First-principles data

Nb2W2CN2 (P1, no. 1) was studied in PBEsol, where its computed bandgap equals 0.0 eV.
Within LAK, CoPtSi2 (P21, no. 4) (remark: doubtful: it includes the strain energy of another functional's geometry) is found to have an E_f of -0.2 eV atom⁻¹.
Within LDA, RbCuC2 (P42/mmc, no. 131) (remark: doubtful: it relaxed to a cell whose proportions differ from the given one's by over 8%) is found to have a compression modulus of 42 GPa.
Within PBEsol, AuIn3P2Te2 (P-4m2, no. 115) is found to have an E_f of -0.2 eV atom⁻¹.
Within PBEsol, Ru7In3 (C2/m) is found to have a volume per atom of 15 Å³/atom.
Within PBEsol, TlSbF4 (C2, no. 5) is found to have an E_f of -2.1 eV atom⁻¹.
Within r²SCAN+rVV10, gamma-GaSe (R3m, no. 160) (under an applied pressure of 4.5 GPa) is found to have a volume per atom of 22 Å³/atom. In experiments on GaSe (P63/mmc) at ambient pressure, the volume is 24.24 Å³/atom (diffraction).
NaInO2 (R-3m, no. 166) (-1.6% strain applied along the [1-100] axis) was studied in SevenNet-l3i5 (machine-learned potential), where its volume per atom equals 13 Å³/atom.
Al3BN4 (Imm2, no. 44) was studied in RPA@r²SCAN, where its E_f equals -1.1 eV atom⁻¹.
CH3N3O2S (P-1, no. 2) (+3% [001] uniaxial strain, lateral dimensions fixed) was studied in rVV10 (remark: doubtful), where its directional harmonic mean hole mass ⟨1/mh*⟩⁻¹ equals 4.875 m_e.
Within DD-RSH-CAM, C10H7Cl2NO3S (P-1, no. 2) is found to have a computed minimum direct energy gap of 5.674 eV.
SrMgAg5 (I-4m2) (+1% biaxial strain in the (001) plane) was studied in PBEsol, where its computed bandgap equals 0.0 eV.
Within B3PW91, RbNaAg2Te2 (P-3m1) is found to have a computed bandgap of 1.6 eV.
SbNO2F6 (Cmmm) was studied in r²SCAN+D3(BJ) (remark: doubtful), where its volume per atom equals 13 Å³/atom.
Within MACE-MPA-0 (machine-learned potential), Ba4Al6O12Te (I-43m, no. 217) is found to have a Hill shear modulus of 39.56 GPa, a Hill-averaged Young's modulus of 102.3 GPa, an elastic stiffness coefficient c11 of 121.9 GPa, an elastic stiffness coefficient c12 of 62.30 GPa, an elastic stiffness coefficient c44 of 47.80 GPa and a Poisson's ratio (Voigt–Reuss–Hill average) of 0.293.
Within MN15-L, BaBi2Ta2O9 (I4/mmm, no. 139) is found to have a computed bandgap of 2.9 eV.
Within HSE06+D3, CaPdCl6 (R-3m) is found to have a volume per atom of 29 Å³/atom.
Sr2NiO3I (P4/nmm, no. 129) was studied in r2SCAN, where its ρ equals 5.319 g/cm3, its mean nearest-neighbor separation equals 2.285 Å, its lattice constant a equals 3.868 Å, its lattice parameter c equals 17.06 Å and its ⟨d⟩ from the I site to its 18 NNs equals 3.991 Å.
Within LAK, Mg2RuAl (P63/mmc, no. 194) is found to have a computed bandgap of 0.0 eV.
Within r2SCAN, Al4SiC4 (P63mc, no. 186) is found to have a directional harmonic mean hole mass ⟨1/mh*⟩⁻¹ of 1.067 m_e.
Within LAK, SrRhIrGe2 (I-4m2, no. 119) (+1.5% biaxial strain in (110), no Poisson relaxation) is found to have a mean density of states in a window of roughly ±0.2 eV centred on EF of 0.255 states/eV per atom, a strain-induced change in total energy of 5.364 meV atom⁻¹ and an average in-plane stress (tensile positive) of 2.900 GPa.
Within vdW-DF3-opt2, C14H10In2Cl4O4 (P-1, no. 2) (remark: doubtful) is found to have a directional harmonic mean hole mass ⟨1/mh*⟩⁻¹ of 4.967 m_e.
Within PBEsol, Sr2UCoO6 (Fm-3m, no. 225) (remark: doubtful) is found to have a net magnetization of 0.3 μB per atom.
Ba2CuOsO6 (I4/m) was studied in PBEsol, where its net magnetization equals 0.2 μB per atom.
Within HSE06, CsAuZnSe2 (Cmme, no. 67) is found to have a conduction-band effective mass of 0.32 m_e.
PtCuAl (Imma, no. 74) was studied in r2SCAN (remark: doubtful: it includes the strain energy of another functional's geometry), where its E_f equals -0.5 eV atom⁻¹.
Within LMBJ, AuCuF6 (R-3, no. 148) (remark: doubtful: the gap is so narrow that the bands may be crossed or inverted) is found to have a computed minimum direct energy gap of 0.296 eV.
Cd2SeO (P-4m2, no. 115) was studied in HSE06, where its conduction-band effective mass equals 0.10 m_e.
Within r2SCAN, Mo2As2P (Cm, no. 8) is found to have an E_f of -0.4 eV atom⁻¹.
Within LDA, AsSb (Fm-3m, no. 225) (remark: doubtful: it includes the strain energy of another functional's geometry) is found to have an energy per atom referenced to the C2/m structure of 17.09 meV atom⁻¹.
Within HSE06, ZrTiSi (P-62m, no. 189) is found to have a lowest Γ-point phonon frequency excluding acoustic modes (imaginary reported as negative) of 167.6 cm-1.
c-TiS2 was studied in r2SCAN, where its volume per atom equals 20 Å³/atom. As measured, TiS2 (C2/m) has a volume of 39.12 Å³/atom (diffraction).